DFT results

PBEsol gives the (010) facet of WMo [Cmmm] (6.7 Å thin film) a work function of 4.87 eV.
vdW-DF gives Ge at the Si position in Cu2HgSiSe4 [I-4] (1-in-4 replacement) a theoretical gap between filled and empty levels of 0.000 eV.
PBE predicts that the (110) facet of B2 PtAl [Pm-3m] (15.3 Å thin film) has a mean distance to the nearest neighbour of 2.625 Å, a distance between the film's outermost nuclei of 13.19 Å and a shortest distance between two atoms of 2.545 Å.
PBEsol gives the (001) surface of In [Im-3m] (11.2 Å film) a work function of 3.90 eV. Measurements on In (tetragonal, I4/mmm) find a work function of 4.12 eV.
PBE predicts that a neutral I vacancy in Ag3IBr2 [P-3m1] (simulation box of 24 atoms) has a mean outward shift of the defect site's first shell of neighbours of 0.132 Å and a largest shift of a host atom of 0.449 Å.
vdW-DF predicts that the (11-20) facet of AlBN2 [P3m1] (7.2 Å thin film) has an electron affinity of 2.57 eV.
HSE06@PBE predicts that the (10-10) surface of wurtzite AlN [P63mc] (5.4 Å film) has a theoretical band gap of 3.82 eV. In experiments on bulk AlN (wurtzite, P63mc), the band gap is 6.0 eV (300 K).
PET-OMAD-S (machine-learned potential) predicts that Bi substituting for Mo (site 1 of 2) in MoN [P63/mmc] (1 in 16) has a substitution energy of 5.95 eV.
LDA gives the (10-11) facet of hexagonal-diamond Ge (10.9 Å thick hydrogen-passivated film) an electron affinity of 3.43 eV.
PBE predicts that Zr at the Y position (site 2 of 2) in Y2TaNbO8 [C2] (1-in-4 replacement) has a lattice constant a of 6.948 Å, a lattice constant b of 10.95 Å, a lattice constant c of 5.083 Å, a mean distance from the doped site to its 8 nearest neighbours of 2.259 Å and a change in volume per atom of -2.740 %.
PBE+D3(BJ) predicts that a two-dimensional structure of 2H-GaS (4L) has an electron affinity of 4.00 eV.
LDA gives a two-dimensional structure of HfSSe [P21/m] (2L) an ionization potential of 5.94 eV.
LAK gives a neutral O vacancy (site 2 of 3) in Ba3TiFe2O9 [P-3m1] (30-atom supercell, referenced to the pure elements) (remark: doubtful: it includes the strain energy of another functional's geometry) a formation energy of 1.20 eV.
PBEsol predicts that zinc-blende GaN has a theoretical smallest direct gap of 1.722 eV. Experimentally, it has a band gap of 3.23 eV (β, 300 K, direct).
PBE+D3(BJ) predicts that BiSb3SeTe5 [Cm] has a volume of 31.1 Å³ per atom.
HSE06 gives a two-dimensional structure of Sn3H (F substituted for the outermost H atoms) (remark: doubtful: the k-points may have missed a band edge, or a crossing of bands) an ionization potential of 7.29 eV.
PBEsol predicts that a two-dimensional structure of InGa2Te3 has a theoretical band gap of 1.56 eV.
WC gives YScInN3 [C2/m] (remark: doubtful: it includes the strain energy of another functional's geometry) a formation energy of -1.19 eV per atom.
PBEsol predicts that a neutral Si vacancy (site 1 of 3) in GeSi7 [I-42m] (32-atom supercell, Ge-rich conditions) (remark: doubtful: it includes the strain energy of another functional's geometry) has a formation energy of 3.46 eV.
revPBE+D3(BJ) predicts that the (11-20) surface of Ca3SSe2 [P-6m2] (6.1 Å film) has an electron affinity of 2.39 eV.
LDA gives a two-dimensional structure of TiSnSe4 [P2/m] (2L) a work function of 5.97 eV.
rSCAN gives AlGaAsSb [Pm] (remark: doubtful: it includes the strain energy of another functional's geometry) an energy of mixing from Ga2AsSb and Al2AsSb in the P3m1 structure of 4.119 meV/atom.
r2SCAN+rVV10 gives a neutral S vacancy in BaS2 [C2/c] (simulation box of 24 atoms) a theoretical widest gap near the Fermi level of 1.844 eV and a theoretical gap between filled and empty levels of 1.844 eV. Experiment gives BaS2 (C2/c) a band gap of 2.72 eV (nanostructure, diffuse reflectance).
PBEsol predicts that neutral Ta on the Nb site in TaNbN2 [P-6m2] (36-atom supercell, referenced to the pure elements) has a formation energy of 0.17 eV.
MACE-MPA-0 (machine-learned potential) gives Ge2BiSbSe5 [Cm] a formation energy of -0.25 eV per atom.
LDA predicts that the (100) facet of HfZrO4 [Pmmn] (7.2 Å thin film) has a theoretical smallest direct gap of 3.552 eV.
PBEsol gives the (001) facet of stishovite (SiO2) [P42/mnm] (5.4 Å thin film) a mean distance to the nearest neighbour of 1.683 Å and a shortest distance between two atoms of 1.682 Å.
PBE predicts that a (010) film of ZrSi (about 8 Å thick, with Al for the outermost Si) has a density of states within about 0.2 eV of the Fermi level of 0.838 states/eV per atom.
PBE+D3 predicts that the (100) facet of Si2CN4 [Aea2] (11.1 Å thin film) (remark: doubtful: it includes the strain energy of another functional's geometry) has a surface energy of 1.32 J/m².
HSEsol predicts that the (0001) surface of geikielite (MgTiO3) [R-3] (18.7 Å film) has a theoretical smallest direct gap of 3.741 eV. Experimentally, bulk MgTiO3 (R-3) has a band gap of 3.7 eV (298 K).
PBE gives Pb4SnS4Se [R3m] a theoretical widest gap near the Fermi level of 0.265 eV and a theoretical gap between filled and empty levels of 0.265 eV.
PBEsol gives the (11-20) surface of Hg [P6/mmm] (14.0 Å film) (remark: doubtful: it includes the strain energy of another functional's geometry) a surface energy of 0.38 J/m².